Computed values

r2SCAN meta-GGA predicts that Ta$_2$MnCuPt$_{12}$ [I4/mmm, no. 139] ((001) biaxial strain, ε$_∥$ = +1%, ε$_⊥$ = 0) has a D(E) averaged from about 0.4 eV below to about 0.4 eV above E$_F$ of 0.585 states/eV per atom, a spin polarisation in the vicinity of the Fermi level of 4.54 % and a maximum local spin moment of 4.179 Bohr magnetons.

r2SCAN+D3(BJ) gives LiAu2F4 [Fd-3m] a D(E) averaged from about 0.4 eV below to about 0.4 eV above E$_F$ of 1.366 states/eV per atom.

BEEF-vdW gives TiHfZrTaSe$_8$ [Cm, no. 8] (under an applied pressure of 1 GPa) a D(E) averaged from about 0.4 eV below to about 0.4 eV above E$_F$ of 0.376 states/eV per atom.

LAK gives Ta$_2$TiWCo$_8$ [P-4m2, no. 115] (under an applied pressure of 4 GPa) (remark: doubtful) a D(E) averaged from about 0.4 eV below to about 0.4 eV above E$_F$ of 0.891 states/eV per atom, a spin polarisation in the vicinity of the Fermi level of -5.00 % and a maximum local spin moment of 1.689 Bohr magnetons.

r2SCAN meta-GGA gives CaLaPt2Ni6B2 [P6/mmm] (+1% biaxial strain in the (0001) plane) a D(E) averaged from about 0.4 eV below to about 0.4 eV above E$_F$ of 0.438 states/eV per atom, a strain energy E$_s$ of 2.550 meV/atom and an average of the two in-plane principal stresses (tension taken as positive) of 3.016 GPa.

vdW-DF-cx gives Ta$_4$FeP [P4/mcc, no. 124] (under biaxial strain of +2.4% in the (001) plane) a D(E) averaged from about 0.4 eV below to about 0.4 eV above E$_F$ of 0.887 states/eV per atom.

HSE06 hybrid DFT gives Fe$_4$Ge [I4/m, no. 87] (up-up-down spin configuration) a D(E) averaged from about 0.4 eV below to about 0.4 eV above E$_F$ of 0.351 states/eV per atom, a spin polarisation in the vicinity of the Fermi level of -10.90 % and a maximum local spin moment of 2.871 Bohr magnetons.

DFT (PBEsol) predicts that HfTa$_2$TiO$_8$ [P2/m, no. 10] (under an applied pressure of 2.5 GPa) has a D(E) averaged from about 0.4 eV below to about 0.4 eV above E$_F$ of 0.392 states/eV per atom, a spin polarisation in the vicinity of the Fermi level of 38.49 % and a maximum local spin moment of 0.567 Bohr magnetons.

DFT (PBEsol) gives Ru$_2$Co$_{11}$NiZn$_2$ [I4/mmm, no. 139] (under biaxial strain of -1% in the (001) plane) a D(E) averaged from about 0.4 eV below to about 0.4 eV above E$_F$ of 1.543 states/eV per atom, a spin polarisation in the vicinity of the Fermi level of -25.97 %, a maximum local spin moment of 1.410 Bohr magnetons, a strain energy E$_s$ of 1.889 meV/atom and an average of the two in-plane principal stresses (tension taken as positive) of -2.757 GPa.

r2SCAN+D3(BJ) gives Mo$_{10}$B$_4$AsP [I422, no. 97] (+2% [100] uniaxial strain, lateral dimensions fixed) a D(E) averaged from about 0.4 eV below to about 0.4 eV above E$_F$ of 0.646 states/eV per atom, a strain energy E$_s$ of 7.213 meV/atom and a σ$_{uniaxial}$ (tensile > 0) of 8.952 GPa.

N12 gives V$_2$Fe$_3$Co [P6$_3$/mmc, no. 194] a D(E) averaged from about 0.4 eV below to about 0.4 eV above E$_F$ of 1.485 states/eV per atom, a spin polarisation in the vicinity of the Fermi level of 7.21 % and a maximum local spin moment of 0.869 Bohr magnetons.

r2SCAN meta-GGA gives TaTi$_2$Mo$_3$ [I4/mmm, no. 139] a D(E) averaged from about 0.4 eV below to about 0.4 eV above E$_F$ of 1.307 states/eV per atom.

r2SCAN+rVV10 predicts that CaPd$_4$O$_8$ [R-3m, no. 166] ((0001) biaxial strain, ε$_∥$ = +3%, ε$_⊥$ = 0) (remark: doubtful: the average over energy may be far from the value at the Fermi level itself, and can even change the other way) has a D(E) averaged from about 0.4 eV below to about 0.4 eV above E$_F$ of 0.689 states/eV per atom.

mBEEF predicts that D019 Fe$_3$Ge [P6$_3$/mmc, no. 194] (parallel (FM) spin order) has a D(E) averaged from about 0.4 eV below to about 0.4 eV above E$_F$ of 0.584 states/eV per atom, a spin polarisation in the vicinity of the Fermi level of -20.39 % and a maximum local spin moment of 2.475 Bohr magnetons. Experimentally, Fe3Ge (hexagonal kagome, Mn3Sn type, P63/mmc) has an ordered moment of 2 μB (for Fe).

PBEsol+SOC gives MnCo$_3$Ga$_2$ [P-3m1, no. 164] (under an applied pressure of 6 GPa) a D(E) averaged from about 0.4 eV below to about 0.4 eV above E$_F$ of 0.643 states/eV per atom, a maximum local spin moment of 2.818 Bohr magnetons and a largest orbital moment magnitude on any atom of 0.017 Bohr magnetons.

BEEF-vdW gives CuGeO$_3$ [P2$_1$/c, no. 14] ((001) biaxial strain, ε$_∥$ = +3%, ε$_⊥$ = 0) a D(E) averaged from about 0.4 eV below to about 0.4 eV above E$_F$ of 0.483 states/eV per atom.